| Crystal | Symmetry | Case | experiment | Functional | Calculated direct band gap [eV] |
|---|---|---|---|---|---|
| cubic Cu2O | Pn-3m, No. 224 | +2% biaxial strain in the (111) plane | unstrained Cu2O (cuprite, Pn-3m): band gap 2.06 eV | r²SCAN | 0.660 |
| CdZn3S4 | P3m1 | - | Cd0.25Zn0.75S (alloy, P63mc): band gap 3.2 eV (film, optical absorption) | PBEsol0 | 3.188 |
| Ga3PAs2 | I-4m2 | - | - | HSE | 1.485 |
| GeSb2S4 | - | two-dimensional structure | - | HSE | 0.655 |
| trigonal Na3LiS4 | P-3m1, No. 164 | +2.4% biaxial strain in the (0001) plane, other dimensions held | - | GW (G0W0@PBE) | 3.021 |
| trigonal InAlN2 | P3m1, No. 156 | - | Al0.5In0.5N (alloy, wurtzite, P63mc): optical gap 2.56 eV (film, sputtered on sapphire, degenerate n-type 10^20-10^21 cm-3, Burstein-Moss shifted) | GW (G0W0@PBE) | 1.911 |
| ZnSnO2 | P4mm | - | - | HSE06@PBE | 2.425 |
| rhombohedral Mg6ZnO7 | R-3m, No. 166 | - | - | WC | 3.347 |
| trigonal CuP2BiSe6 | P-31c, No. 163 | +1.5% uniaxial strain along [11-20], other dimensions held | unstrained CuP2BiSe6 (P-31c): band gap 1.2 eV (powder, 295 K, diffuse reflectance) | PBE+D3(BJ) | 0.615 |
| monoclinic Mg5ZnO6 | P2/m, No. 10 | -1.2% uniaxial strain along [001] | - | LDA | 3.623 |
| tetragonal Hf2SnSiO8 | I-4m2, No. 119 | +1% biaxial strain in the (001) plane | - | LDA | 3.540 |
| tetragonal NaSr2LaTi4O12 | P-42m, No. 111 | - | - | HSE03 | 3.046 |
| trigonal WMoSTe3 | P3m1, No. 156 | - | - | GGA-PBE | 0.774 |
| tetragonal HfSe2 | P4_2/nmc, No. 137 | at 1.5 GPa | HfSe2 (1T, P-3m1) at ambient pressure: smallest direct gap 2.02 eV (reflectivity) | HSE | 0.898 |
| rhombohedral In2NBr | R3m, No. 160 | at 1 GPa | - | GLLB-SC | 1.400 |
| SnO | - | sheet | - | r²SCAN | 3.670 |